First-principles data

## ErAu$_2$ in I4/mmm, #139
rVV10 results
volume: 21.2 Å³ per atom
measured: volume 19.94 Å³/atom (diffraction)

## nickel orthotellurate in R3, #146
r2SCANh results
formation energy: -1.36 eV per atom
measured: formation enthalpy -1265 kJ/mol, or -1.311 eV/atom (powder, 298 K, transpiration vapour pressure)

## D023 zirconium trialuminide in I4/mmm, #139
r2SCANh results
volume: 17.2 Å³ per atom
measured: volume 17.34 Å³/atom (diffraction)

## magnesium ferrite in Imma, #74
r2SCAN+U, with HSE06's ε∞ results
static dielectric constant: 13.4
measured: MgFe2O4 (spinel, Fd-3m): static permittivity 8.5 (microwave ferrite material)

## LiIn in Fd-3m
vdW-DF-cx results
isotropic shear modulus: 13.1 GPa
isotropic Young's modulus: 35.0 GPa
isotropic Poisson's ratio: 0.341
elastic constant C11: 40.6 GPa
elastic constant C12: 34.5 GPa
elastic constant C13: 34.5 GPa
measured: C11 55.89 GPa (single crystal, 293 K, ultrasonic), C12 41.69 GPa (single crystal, 293 K, ultrasonic)

## rock-salt europium selenide
HSE06 results
spin moment of Eu: 6.92 μB
measured: ordered moment 6.96 μB (NaCl type, for Eu, extrapolated to 0 K)

## rock-salt SnTe in Fm-3m
HSE06 results
remark: negative for an imaginary frequency, so the structure is unstable in this method
TO phonon at Γ: -49.3 cm⁻¹
measured: zone-centre TO phonon 3.2 meV (rock salt, 4 K)

## Hg$_7$InS$_6$Cl$_5$ in P-1, #2
HSE06 results
volume: 27.4 Å³ per atom
measured: volume 25.02 Å³/atom (293 K, diffraction)

## scheelite-type lead tungstate
PBE results
bulk modulus: 65 GPa
measured: bulk modulus 67 GPa

## LiCa$_3$OsO$_6$ in R-3c, #167
AM05 results
calculated band gap: 0.63 eV

## A15 Cr$_3$Ga
r2SCAN results
formation energy: -0.01 eV per atom
measured: formation enthalpy -47.1 kJ/mol (give or take 0.019, by high-temperature direct synthesis calorimetry)

## MnP-type PtGe in Pnma
optB88-vdW results
volume: 17.0 Å³ per atom
measured: volume 16.08 Å³/atom (diffraction)

## K2Ca(CO3)2 in R-3m
r2SCAN, at 300 K with vibrations results
volume: 14.0 Å³ per atom
measured: volume 13.76 Å³/atom (diffraction)

## alpha-potassium nitrate in Pnma, #62
LDA results
remark: of the electrons alone, at long wavelengths
refractive index: 1.51
birefringence: 0.183
measured: refractive index 1.335 (at 589 nm, lower of two listed indices), size of the birefringence 0.17 (orthorhombic nitre, at 589 nm)

## GdNi in Cmcm, #63
optB88-vdW results
lattice constant a: 3.734 Å
lattice constant b: 10.291 Å
lattice constant c: 4.217 Å
measured: a = 3.764, b = 10.329, c = 4.242 Å (diffraction, on the paper's own axes)

## A15 trivanadium silicide
r2SCANh results
isotropic shear modulus: 77.6 GPa
isotropic Young's modulus: 208 GPa
isotropic Poisson's ratio: 0.338
elastic constant C11: 322 GPa
elastic constant C12: 159 GPa
elastic constant C13: 159 GPa
measured: Young's modulus 213 GPa (ultrasonic), Poisson's ratio 0.298, C11 233.6 GPa (single crystal, 77 K, ultrasonic), C12 120.9 GPa (A15, single crystal, 298 K)

## TlCr$_5$Se$_8$ in C2/m, #12
HSE06 results
net magnetic moment: 1.07 μB per atom

## thenardite (Na2SO4) in Fddd, on the r2SCAN structure
HSE06 results
remark: on the structure from r²SCAN
electronic permittivity: 2.15

## CsSmGeSe$_4$ in P2$_1$2$_1$2$_1$, #19
optB86b-vdW results
volume: 31.0 Å³ per atom
measured: volume 31.04 Å³/atom (298 K, diffraction)

## pyrite iron disulfide, crystal structure from r2SCAN with D4 dispersion
r2SCAN results
remark: of the electrons alone, at long wavelengths
refractive index: 3.89
birefringence: 0.000
measured: refractive index 3.07

## monoclinic molybdenum dioxide
optB88-vdW results
formation energy: -2.20 eV per atom
measured: formation enthalpy -2.035 eV/atom (298 K)

## zinc-blende AlP in F-43m
PBEsol results
isotropic shear modulus: 45.7 GPa
isotropic Young's modulus: 117 GPa
isotropic Poisson's ratio: 0.276
elastic constant C11: 128 GPa
elastic constant C12: 66.2 GPa
elastic constant C13: 66.2 GPa

## AgCd$_2$GaS$_4$ in Pmn2$_1$, #31
BLYP results
volume: 25.6 Å³ per atom
measured: volume 23.30 Å³/atom (293 K, diffraction)

## rock-salt strontium telluride
optB86b-vdW results
formation energy: -1.80 eV per atom